rev-vdW-DF2 predicts that GeO$_{6}$SiSn [P1] (-4.5% (001) biaxial strain) has a calculated minimum direct energy gap of 3.174 eV. DFT (PBEsol) gives Sn3Si4C5Ge2 [Cm] (-2.4% biaxial strain in the (001) plane) an average volume per atom of 14.6 Å^3/atom. DFT (PBE) predicts that LiAuO [Fddd] (at 5 GPa) has an average volume per atom of 12.5 Å^3/atom. PBE+D3(BJ) gives cuprous aluminum tetrabromide (CuAlBr$_{4}$) [Cmmm] an average electron effective mass of 0.30 mₑ. EAM (force field) predicts that FeCo2Pd [P2/m] has a G$_{Hill}$ of 53.35 GPa, a Hill Young's modulus E$_{H}$ of 144.6 GPa, a polycrystalline Poisson's ratio ν (Hill average) of 0.355, a longitudinal acoustic velocity (polycrystalline average) of 5.016 km/s, a speed of sound (shear waves, polycrystal) of 2.380 km/s and a Debye temperature from elastic wave velocities of 344.9 K. DFT (PBEsol) gives ordered PbSe$_{0.5}$Te$_{0.5}$ [R3m] a calculated VBM–CBM gap of 0.41 eV. Measurements on PbSe0.5Te0.5 (alloy, Fm-3m) find a band gap of 0.3 eV (300 K, optical gap). DFT-LDA gives MgS$_{6}$Sn$_{5}$ [P4mm] an enthalpy of formation of -0.48 eV per atom. DFT (PBEsol) predicts that ordered Hf$_{0.5}$Ti$_{0.5}$O [R-3m] (P = 15 GPa) has an electronic DOS in a window of about ±0.2 eV centered on the Fermi energy of 0.567 states/eV per atom and a mean Fermi velocity ⟨v$_{F}$⟩ of 4.392 10⁵ m/s. DFT (PBE) gives fluorite-type CoSi2 [Fm-3m] (+1% uniaxial strain along [111]) an average volume per atom of 12.9 Å^3/atom. Measurements on unstrained CoSi2 (Fm-3m) find a volume of 12.87 Å³/atom (diffraction). PET-OMAD-S (machine-learned potential) predicts that ordered Sn$_{0.4}$Ge$_{0.3}$Si$_{0.3}$ [Imm2] (uniaxial [001] strain of +0.75%) has an average volume per atom of 26.4 Å^3/atom. DFT (PBE) predicts that thortveitite-type indium pyrosilicate (+2% (001) biaxial strain) has an average volume per atom of 12.7 Å^3/atom. Experiment gives unstrained In2Si2O7 (C2/m) a volume of 11.89 Å³/atom (300 K, diffraction). LAK gives ordered PtNiGe$_{0.5}$Si$_{1.5}$ [Pm] (remark: doubtful: it includes the strain energy of another functional's geometry) an enthalpy of formation of -0.39 eV per atom. DFT (PBE) gives C$_{4}$FeLu$_{2}$ [Ibam] an a of 7.416 angstrom, a b of 9.311 angstrom and a cell length c of 4.933 angstrom. MACE-MPA-0 (machine-learned potential) gives Al$_{2}$O$_{5}$Sn [Cmcm] (+1.6% (001) biaxial strain) an average volume per atom of 11.5 Å^3/atom. MACE-MPA-0 (machine-learned potential) gives CoFeLa$_{2}$O$_{6}$ [P-1] (uniaxial [100] strain of +4.5%, laterally clamped) an energy relative to the unstrained structure of 16.59 meV per atom and a uniaxial tensile stress (negative in compression) of 9.263 GPa. SevenNet-0 (machine-learned potential) predicts that fcc cobalt metal has a G$_{Hill}$ of 56.41 GPa, a Hill Young's modulus E$_{H}$ of 146.7 GPa, an elastic stiffness c11 of 168.6 GPa, an elastic stiffness c12 of 99.56 GPa, an elastic stiffness c44 of 78.39 GPa and a polycrystalline Poisson's ratio ν (Hill average) of 0.300. When it is measured, the Young's modulus is 199.7 GPa (β (fcc), 298 K), the C11 is 225 GPa (298 K), the C12 is 160 GPa (298 K), the C44 is 92 GPa (298 K) and the Poisson's ratio is 0.337 (β (fcc), 298 K). When Co (P63/mmc) is measured, the shear modulus is 76.8 GPa (single crystal, Voigt-Reuss average of measured single-crystal constants). DFT-LDA predicts that O$_{4}$RuTa [Cmmm] has an electronic DOS in a window of about ±0.2 eV centered on the Fermi energy of 0.635 states/eV per atom. DFT (PBE) gives ordered Ge$_{0.5}$Si$_{0.5}$C [P3m1] (+1% (0001) biaxial strain) an average volume per atom of 11.5 Å^3/atom. PBE+D3 predicts that β-trisilicon tetranitride has an average electron effective mass of 0.50 mₑ. In the lab, Si3N4 (amorphous) shows an electron mass of 0.5 m_e (film, approximate value). MACE-MPA-0 (machine-learned potential) gives YScN2 [P3m1] a G$_{Hill}$ of 141.6 GPa, a Hill Young's modulus E$_{H}$ of 338.6 GPa, an elastic stiffness c11 of 373.4 GPa, an elastic stiffness c12 of 94.27 GPa, an elastic stiffness c13 of 87.07 GPa and an elastic stiffness c33 of 385.6 GPa. DFT (PBE) predicts that ordered Hf$_{0.5}$Ti$_{0.5}$O$_{2}$ [Pmmn] (P = 10 GPa) has an average volume per atom of 10.1 Å^3/atom. DFT (PBEsol) predicts that Ga$_{3}$Ni$_{2}$ [P-3m1] (constrained to the Al$_{3}$Ni$_{2}$ lattice) has an electronic DOS in a window of about ±0.2 eV centered on the Fermi energy of 0.283 states/eV per atom. PBE+D3(BJ) predicts that ordered SnS$_{1.5}$Se$_{0.5}$ [P3m1] (remark: without LO-TO splitting) has a highest optical phonon frequency at Γ of 339 cm-1. DFT (PBEsol) gives Cu$_{4}$In$_{3}$O$_{8}$Sc [P2/m] (constrained to the Cu$_{4}$In$_{3}$GaO$_{8}$ lattice) (remark: doubtful) a directionally averaged hole effective mass (harmonic mean) of 2.795 mₑ. r2SCAN meta-GGA gives cuprite-type argentous oxide (+1.6% (001) biaxial strain) (remark: without LO-TO splitting) a highest optical phonon frequency at Γ of 555 cm-1. Experiment gives unstrained Ag2O (Pn-3m) a highest zone-centre phonon of 540 cm⁻¹ (powder, 300 K, far-infrared absorption). r2SCAN meta-GGA predicts that Ba$_{2}$CrO$_{5}$Rh [Fmmm] has a maximum atom-resolved spin moment of 2.790 μ_B. DFT-LDA predicts that NiAs-type chromium monoantimonide has a magnetic moment of 1.16 μB/atom. AM05 predicts that nickel disilicide (NiSi$_{2}$) [Fm-3m] has an average volume per atom of 13.0 Å^3/atom. Experimentally, it has a volume of 13.17 Å³/atom (diffraction). optB86b-vdW+U gives NiO$_{9}$P$_{3}$Rb [R3] a magnetic moment of 0.14 μB/atom. SevenNet-l3i5 (machine-learned potential) predicts that Br$_{2}$ClCuNa$_{2}$ [P3m1] (remark: doubtful: it includes the strain energy of another functional's geometry) has an enthalpy of formation of -1.17 eV per atom. PET-OMat-S (machine-learned potential) predicts that Hg$_{3}$S$_{2}$Se [I-4m2] has an average volume per atom of 28.2 Å^3/atom. DFT (PBE) gives In2AlAs3 [I-4m2] an average volume per atom of 27.4 Å^3/atom.